{"compound": "Li2MgZnN2", "space_group": "R3m", "system": "(11-20) surface, 6.9 Å film", "method": "HSE06", "calculated smallest valence-to-conduction band gap at the same k-point [eV]": 1.736}
{"compound": "cesium palladium mercury chloride (Cs₂PdHgCl₆)", "space_group": "I4/mmm, no. 139", "system": "(100) slab, slab thickness = 3.7 Å", "method": "HSE03", "calculated smallest valence-to-conduction band gap at the same k-point [eV]": 2.853}
{"compound": "Y₂Se₂Te", "space_group": "Immm, no. 71", "system": "(100) slab, slab thickness = 8.4 Å", "method": "GW (G₀W₀@PBEsol)", "calculated smallest valence-to-conduction band gap at the same k-point [eV]": 2.814}
{"compound": "Al₂Si₂P₃Br₃", "space_group": "P31m, no. 157", "method": "r²SCAN+D3(BJ)", "calculated smallest valence-to-conduction band gap at the same k-point [eV]": 2.667}
{"compound": "MgGeO₃", "space_group": "P2₁/m, no. 11", "system": "freestanding sheet, 2 layers thick", "experimental value": "bulk MgGeO3 (Pbca): optical gap = 5.68 eV (polycrystal, 295 K, diffuse reflectance)", "method": "rev-vdW-DF2", "calculated smallest valence-to-conduction band gap at the same k-point [eV]": 3.399}
{"compound": "indium gallium aluminum arsenide (InGa₃Al₂As₆)", "space_group": "C2, no. 5", "system": "(100) slab, slab thickness = 12.1 Å", "method": "HISS+SOC", "calculated smallest valence-to-conduction band gap at the same k-point [eV]": 1.808}
{"compound": "rubidium cadmium zinc oxide (Rb₂CdZn₂O₄)", "space_group": "C2/m, no. 12", "system": "(110) slab, slab thickness = 6.5 Å", "method": "HSE06", "remark": "doubtful: the cells may differ in a second way, such as a distortion that only some of them made, so their differences needn't come from the stated change", "calculated smallest valence-to-conduction band gap at the same k-point [eV]": 3.089}
{"compound": "WTe2", "space_group": "P-6m2", "system": "sheet, 3 layers", "method": "rev-vdW-DF2", "calculated smallest valence-to-conduction band gap at the same k-point [eV]": 0.985}